When MoTi₅Zr₃ in P6̄2m is calculated with r²SCAN, the formation energy is 0.10 eV per atom. When Ca2Hg2FeO5 in R3m is calculated with r2SCAN+U, the average volume per atom is 16.0 Å³/atom. When ordered Ge₀.₂Si₀.₈ in I4₁/a is calculated with r²SCAN, the mass density is 2.98 g/cm3, the E_compound − E_competing phases is 4 meV atom⁻¹ and the cohesive energy Ec is 4.51 eV per atom. We ran r2SCAN+D4 on F₂HNO₄S₂ in P2₁ and found that its mass density is 2.33 g/cm3 and its E_compound − E_competing phases is 75 meV atom⁻¹. We ran r²SCAN on K2W3Mo3Se6 in P321 and found that its net magnetic moment μ is 0.00 μ_B/atom. When (SeCl3)(SeO3Cl) in P3 is calculated with r2SCAN+D4, the calculated min. direct gap is 3.26 eV. We ran r²SCAN on BaCl₄CsTl in I4/mmm and found that its calculated bandgap is 3.72 eV. When Be₂Fe₅P in Fmmm is calculated with r²SCAN, the net magnetic moment μ is 1.47 μ_B/atom. When C14 Laves phase KPb₂ is calculated with GGA-PBE, the average volume per atom is 36.7 Å³/atom. In experiments on it, the volume is 34.44 Å³/atom (diffraction). When lithium magnesium phosphate in R3 is calculated with r²SCAN, the calculated bandgap is 5.85 eV. When BaF₆Th in Cm is calculated with r²SCAN, the net magnetic moment μ is 0.00 μ_B/atom. We ran r²SCAN on BiF₄Rb in P4/mmm and found that its average volume per atom is 17.5 Å³/atom. When MnFeAlO4 in Imma is calculated with HSE, the Eg^HSE06 is 1.88 eV. When GdRh3Te6 in R-3 is calculated with r2SCAN+rVV10, the mass density is 7.59 g/cm3, the E_compound − E_competing phases is 70 meV atom⁻¹ and the cohesive energy Ec is 4.36 eV per atom. When HfLa₂O₈W in C2 is calculated with HSE, the average volume per atom is 13.9 Å³/atom. When BiLuO₈SiW in I4̄ is calculated with a learned potential, on a structure that the potential relaxed and DFT didn't, the volume after relaxation with a machine-learning interatomic potential instead of DFT is 11.67 Å³/atom, the ΔEf with both energy and relaxation from an ML potential instead of DFT is -2.639 eV per atom and the MLP-predicted formation energy with respect to competing phases for a structure relaxed by the MLP only, without DFT is 65 meV atom⁻¹.